Calculated properties

| formula | symmetry | case | observed | functional | remark | result |
|---|---|---|---|---|---|---|
| HfTiSi2 | Pmn2_1, no. 31 | - | - | PBE+D3(BJ)-ATM+SOC | - | density of electronic states g(E) within roughly 0.2 eV on either side of the Fermi level 0.278 states/eV per atom |
| CaTiCl5 | C2/c | +1.5% uniaxial strain along [001], other dimensions held | - | DFT-PBEsol | - | maximum atom-resolved spin moment 0.764 μ_B; ΔE vs. the undeformed cell 0.711 meV atom⁻¹; σ (uniaxial, tension positive) 1.045 GPa |
| NaLaSn2O6 | Fm-3m, no. 225 | - | - | HSE06@PBE | - | calculated lowest direct bandgap 3.036 eV |
| Ga3As2Sb | P2/m, no. 10 | cell parameters taken from In3As2Sb | - | r2SCAN+D3(BJ) | - | calculated energy gap 0.0 eV |
| EuMnO2 | R-3m | - | - | MACE-MPA-0 (machine-learned potential) | not the ground state | average volume per atom 14 Å³/atom |
| ScLuAl2O6 | P-3m1, no. 164 | - | - | DFT-PBE | - | average volume per atom 11 Å³/atom |
| BaAg2S2 | P-3m1 | - | - | GW (G0W0@PBEsol) | - | calculated energy gap 1.6 eV |
| FeRuCo3Ni3 | P-4m2, no. 115 | -2% strain applied along the [100] axis | - | DFT-PBE | - | density of electronic states g(E) within roughly 0.2 eV on either side of the Fermi level 1.208 states/eV per atom; spin polarisation near the Fermi level -18.27 %; maximum atom-resolved spin moment 2.738 μ_B; ΔE vs. the undeformed cell 2.260 meV atom⁻¹; σ (uniaxial, tension positive) -2.782 GPa |
| wurtzite BeTe | P6_3mc, no. 186 | +1.5% strain applied along the [11-20] axis | BeTe (F-43m): highest zone-centre phonon = 461 cm⁻¹ (film, Raman scattering) | DFT-PBEsol | without LO-TO splitting | highest Γ-point phonon frequency 507 cm^-1 |
| Y2O2Te | I4/mmm | - | - | DFT-PBEsol | - | calculated energy gap 1.0 eV |
| IrAl3 | R-3m | - | - | DFT (r2SCAN) | - | density of electronic states g(E) within roughly 0.2 eV on either side of the Fermi level 0.371 states/eV per atom; mean Fermi velocity ⟨v_F⟩ 6.728 10⁵ m/s |
| Li4Fe4PAs3 | Amm2 | - | - | DFT-PBEsol | - | average volume per atom 14 Å³/atom |
| PbCaF4 | R-3m, no. 166 | - | - | DFT (r2SCAN) | - | orientationally averaged effective hole mass (harmonic average) 4.308 m0 |
| MgO | P4_2/mnm, no. 136 | +2% strain applied along the [001] axis | - | DFT-PBEsol | - | mean transverse normal strain -0.920 % |
| RbMnMo2O8 | C2/m, no. 12 | - | - | PBE+U | - | formation energy per atom -2.1 eV/atom |
| VSn2S4Se2 | P3m1, no. 156 | - | - | PBE+D3(BJ) | - | formation energy per atom -0.5 eV/atom |